Within r2SCAN, Cs4Na12Ba (space group P-6m2, no. 187) is found to have a heat of formation of 0.0 eV per atom.

NaLiZnS2 (space group P3m1, no. 156) was studied in r2SCANh, where its magnetic moment per atom equals 0.0 Bohr magnetons per atom.

PdSeS (space group P2_1, no. 4) was studied in HSE06, where its calculated Eg equals 1.2 eV. When PdSeS (PdS2 type) is measured, the band gap is 0.65 eV.

Tl2HgSiSe4 (space group I-42m) was studied in HSEsol, where its mean atomic volume equals 26 Å³ per atom.

M'-ErTaO4 was studied in r2SCAN, where its ρ equals 9.54 g/cm^3 and its decomposition energy ΔEd (compound minus competing phases) equals -69 meV per atom.

Within r2SCAN, LaRuGe (space group P4/nmm, no. 129) is found to have a compression modulus of 73 GPa.

Within r2SCAN, FeWN2 (space group P63/mmc) is found to have a ρ of 11.32 g/cm^3, a decomposition energy ΔEd (compound minus competing phases) of -10 meV per atom, a cohesion energy of 5.96 eV per atom and a D(EF) of 0.33 per eV per atom.

CdF2 (space group P6_3/mmc, no. 194) was studied in HSE06, where its calculated Eg equals 4.4 eV. When CdF2 (Fm-3m) is measured, the band gap is 8.0 eV (approximate).

Within r2SCAN, Re2CoOs4Ir (space group Amm2) is found to have a compression modulus of 403 GPa.

Within r2SCAN, KFe2S3 (space group Cmcm, no. 63) is found to have a highest magnetic moment on any atom of 3.07 μ_B and a magnetisation μ0M of 0.00 T.

Within r2SCAN+rVV10, FePSe3 (space group R-3, no. 148) is found to have a mean atomic volume of 22 Å³ per atom. In the lab, FePSe3 (R3) shows a volume of 22.43 Å³/atom (diffraction).

Cs2HgSn (space group Cmcm, no. 63) was studied in HSE06, where its mean atomic volume equals 48 Å³ per atom.

Within r2SCAN, Ca2Nb2O7 (space group Cmc2_1, no. 36) is found to have a calculated Eg (direct) of 3.67 eV.

Within r2SCAN+rVV10, Rb2Li4O3 (space group C2/m, no. 12) is found to have a magnetic moment per atom of 0.0 Bohr magnetons per atom.

Within r2SCAN, CuReO4 (space group C2/c, no. 15) is found to have a ρ of 7.13 g/cm^3, a decomposition energy ΔEd (compound minus competing phases) of 27 meV per atom and a cohesion energy of 5.21 eV per atom. Experiment gives CuReO4 (phase not stated) a density of 5.7 g/cm³.

Li2CaTe2 (space group P-3m1, no. 164) was studied in r2SCAN, where its mean atomic volume equals 27 Å³ per atom.

Within r2SCAN, KIrIn4 (space group P4/nbm, no. 125) (spin polarization neglected) is found to have a heat of formation of -0.1 eV per atom.

Within PBE, TiNi2Al4Si3 (space group I4/mmm, no. 139) is found to have a mean atomic volume of 14 Å³ per atom.

Ba2MnNbO6 (space group I4/mmm) was studied in r2SCAN+rVV10, where its highest magnetic moment on any atom equals 3.23 μ_B, its magnetisation μ0M equals 0.00 T and its FM stabilisation energy against the most favourable competing order equals -14 meV per magnetic atom.

IrSbP (space group P21/c) (start: r²SCAN) was studied in GW (G0W0@r2SCAN), where its calculated Eg equals 1.5 eV.

Within r2SCANh, Ba2Sr2Nb2O9 (space group P6_3/m, no. 176) is found to have a magnetic moment per atom of 0.0 Bohr magnetons per atom.

Within r2SCAN, Rb2CdTcBr6 (space group Fm-3m) is found to have a highest magnetic moment on any atom of 3.72 μ_B, a magnetisation μ0M of 0.00 T and a FM stabilisation energy against the most favourable competing order of -89 meV per magnetic atom.

Within HSE06, Cs2HfTe2Se (space group C222_1, no. 20) is found to have a calculated Eg of 2.0 eV.

Mn2NiP (space group P4/nmm, no. 129) was studied in r2SCAN+rVV10, where its heat of formation equals -0.3 eV per atom.

Within r2SCAN+rVV10, SrHgBr4 (space group I4_1/a, no. 88) is found to have a heat of formation of -1.5 eV per atom.

CsRbSc2Cl6 (space group P6_3/mmc, no. 194) was studied in r2SCAN+rVV10, where its ρ equals 3.20 g/cm^3, its decomposition energy ΔEd (compound minus competing phases) equals 28 meV per atom and its cohesion energy equals 4.12 eV per atom.

KTaWN4 (space group I-4, no. 82) was studied in r2SCAN+rVV10, where its mean atomic volume equals 20 Å³ per atom.

Li8Cu3Sb4 (space group P-43m) was studied in r2SCAN, where its mean atomic volume equals 17 Å³ per atom.

Within r2SCAN, LiHf2Zr3Ga3 (space group P6_3/mcm, no. 193) is found to have a magnetic moment per atom of 0.0 Bohr magnetons per atom.

Within r2SCAN+U, Co3Fe9O16 (space group P-4m2, no. 115) is found to have a magnetic moment per atom of 1.0 Bohr magnetons per atom.

Rb2MnCl5 (space group P4/mmm, no. 123) (transition: Néel) was studied in r2SCAN linear response, where its Curie-Weiss temperature from linear response equals -237 K, its spin-wave bandwidth (linear response) equals 34 meV and its magnon velocity from linear response equals 25.3 km s⁻¹.

RhO2H (space group C2/m) was studied in r2SCAN, where its heat of formation equals -1.0 eV per atom.